Computed values

When orthorhombic In3GaN2As2 in #25 is calculated with LAK, the DOS within ~0.2 eV of EF is 0.111 states/eV per atom.

We ran DFT (PBEsol) on In3Al2N2P3 in R3m (-1% biaxial strain in the (0001) plane) and found that its strain energy is 2.218 meV per atom and its average in-plane stress (σxx + σyy)/2 (tensile > 0) is -1.793 GPa.

When pyrochlore-type In2Si2O7 ([001]–[110] shear strain: +5.4%) is calculated with DFT (PBEsol), the electron effective mass m* is 0.28 m_e.

When NbFe4Rh in F-43m (spins parallel) is calculated with DFT (PBEsol), the average volume per atom is 12 Å3/atom.

When cubic Ti2Co6B in #225 is calculated with TM, the DOS within ~0.2 eV of EF is 0.337 states/eV per atom, the spin polarisation of the electronic states near the Fermi level is -65.20 % and the largest single-site spin moment (m_max) is 0.631 Bohr magnetons.

We ran rev-vdW-DF2 on Mo2O2ICl7 in P1 (+1.5% biaxial strain in the (100) plane, other dimensions held) and found that its strain energy is 0.967 meV per atom and its average in-plane stress (σxx + σyy)/2 (tensile > 0) is 0.604 GPa.

When trigonal V3MoN2 in #156 is calculated with hybrid DFT (HSE06), the formation enthalpy is -0.8 eV per atom.

We ran DFT (LDA) on Pb2H4O2SSe in Pc and found that its calculated lowest direct bandgap is 1.368 eV.

We ran r²SCAN+rVV10 on cubic LuNi2 in #227 (at the lattice parameters of ScNi2) and found that its net magnetization is 0.0 μB per atom.

When tetragonal Co4Pd4PtRu4 in #87 is calculated with DFT (r2SCAN), the net magnetization is 0.8 μB per atom.

When hexagonal AgHgAl2O4 in #187 is calculated with vdW-DF-C09, the average volume per atom is 12 Å3/atom.

When tetragonal Mo2RhCo in #123 is calculated with DFT (PBEsol), the C33 is 468.4 GPa, the C44 is 189.1 GPa, the Hill-averaged Poisson ratio is 0.286, the vL (polycrystal) is 6.635 km/s, the polycrystalline transverse sound velocity is 3.631 km/s and the θD^el is 507.6 K.

When rhombohedral BaCaBiBr in #166 is calculated with LDA (VWN), the electron effective mass m* is 0.19 m_e.

We ran rVV10 on triclinic C17H10N5O8Se4 in #2 (at the lattice parameters of C17H10N5O8S4) (remark: doubtful) and found that its electron effective mass m* is 4.51 m_e.

When tetragonal MgAu5Ag2 in #139 (ε_biax = +0.75% in the (100) plane) is calculated with PET-OMAD-S (machine-learned potential), the strain energy is 0.728 meV per atom and the average in-plane stress (σxx + σyy)/2 (tensile > 0) is 0.916 GPa.

We ran GFN1-xTB (tight binding) on beta-SiC (ε_biax = +1% in the (111) plane) and found that its average volume per atom is 11 Å3/atom. In the lab, unstrained SiC (F-43m) shows a volume of 10.35 Å³/atom (diffraction).

When trigonal HgPbSe in #156 is calculated with DFT (r2SCAN), the average volume per atom is 31 Å3/atom.

We ran DFT (PBEsol) on orthorhombic PdRh3Ni4As2P2 in #42 and found that its average volume per atom is 12 Å3/atom.

We ran hybrid DFT (HSE06) on orthorhombic PbHfO3 in #46 ([001]–[010] shear strain: +1.5%) and found that its calculated band gap is 3.2 eV. Experiment gives unstrained PbHfO3 (perovskite, Pbam) a band gap of 3.4 eV (optical measurement).

We ran WC on tetragonal YFeB in #129 and found that its DOS within ~0.2 eV of EF is 1.040 states/eV per atom, its spin polarisation of the electronic states near the Fermi level is -16.16 % and its largest single-site spin moment (m_max) is 0.683 Bohr magnetons.

We ran optPBE-vdW on monoclinic MnBSi in #11 and found that its calculated band gap is 0.0 eV.

When rhombohedral Mg2YSbO6 in #146 is calculated with hybrid DFT (HSE06), the calculated lowest direct bandgap is 5.568 eV.

When MoIrCo5Al in Amm2 (-1.5% biaxial strain in the (100) plane) is calculated with DFT (r2SCAN), the a-axis lattice constant is 4.142 Å, the length of lattice vector b is 5.027 Å, the c-axis lattice parameter is 8.755 Å, the ρ is 11.11 g/cc, the mean nearest-neighbour (NN) spacing is 2.445 Å and the smallest first-neighbour distance of molybdenum is 2.428 Å.

When orthorhombic PbGa2Se2Te2 in #66 (at the lattice parameters of BaGa2Se2Te2) is calculated with DFT (r2SCAN), the calculated lowest direct bandgap is 1.576 eV.

When tetragonal WCu8 in #139 (at the lattice parameters of WIr8) is calculated with DFT (PBEsol), the DOS within ~0.2 eV of EF is 0.729 states/eV per atom.

We ran TM on Rh3Ni in R-3m and found that its net magnetization is 0.2 μB per atom.

We ran SevenNet-l3i5 (machine-learned potential) on Zr4GaSiC2 in P-6m2 and found that its bulk modulus is 137 GPa.

When orthorhombic Ta3W3Cr2 in #71 is calculated with DFT (r2SCAN), the DOS within ~0.2 eV of EF is 0.535 states/eV per atom.

When trigonal SnF2O3S2 in #152 is calculated with HSE06+D3(BJ), the calculated band gap is 1.1 eV.

When cubic PtN2 in #205 (+1.5% strain applied along the [001] axis) is calculated with LAK, the calculated lowest direct bandgap is 1.995 eV.

When rhombohedral CaCoPd2Ga4 in #166 is calculated with DFT (r2SCAN), the net magnetization is 0.1 μB per atom.

We ran DFT (PBEsol) on tetragonal SrBaZr2O6 in #123 and found that its formation enthalpy is -3.4 eV per atom.